First-principles data

Within HSE06, Mn5B2 (C2/c) (on the lattice of Mn5C2) is found to have a computed band gap of 0.0 eV.

Pt₃In₂ (P6₃/mmc) (-1% uniaxial deformation along [11̄00]) was studied in r²SCAN, where its computed band gap equals 0.0 eV. As measured, unstrained Pt3In2 (P63/mmc) has a band gap of 0 eV (a metal, no gap).

Within GW (G₀W₀@r2SCAN), SnSb₂Te₄ (R3̄m) (+1.5% uniaxial deformation along [11̄00]) (remark: doubtful) is found to have a computed band gap of 0.4 eV.

Within HSE06, MgZnSSe (R3m) is found to have a computed band gap of 2.8 eV.